DFT results

When orthorhombic BiAg3Se4 (Pmm2) is calculated with WC, the density of states within about 0.4 eV of the Fermi level is 0.676 states/eV per atom.

When orthorhombic PdAg2O2 (Immm) (+2% biaxial strain parallel to (010), zero out-of-plane strain) is calculated with PET-MAD-S 1.6 (machine-learned potential), the lowest optical phonon at the zone centre (negative if imaginary) is 20.02 cm⁻¹.

When rhombohedral Mo2Ti2C3 (R-3m) is calculated with GGA-PBEsol, the volume is 11 Å³/atom.

We ran MACE-MPA-0 (machine-learned potential) on rhombohedral InPd4Mn2As (R-3m) and found that its energy of formation is -0.3 eV/atom.

When Rb2MnI4 (I4/mmm) is calculated with MACE-MPA-0 (machine-learned potential) (remark: not the ground state), the volume is 45 Å³/atom.

We ran HSE on triclinic SnAg2SrS3Se (P1) and found that its energy of formation is -0.8 eV/atom.

When Ca3SiO (Pm-3m) is calculated with MACE-MPA-0 (machine-learned potential), the volume is 22 Å³/atom. When Ca3SiO (Pnma) is measured, the volume is 20.98 Å³/atom (diffraction).

We ran DFT-LDA on Ta2Pd2AlIn (P-4m2) and found that its bulk modulus is 172 GPa.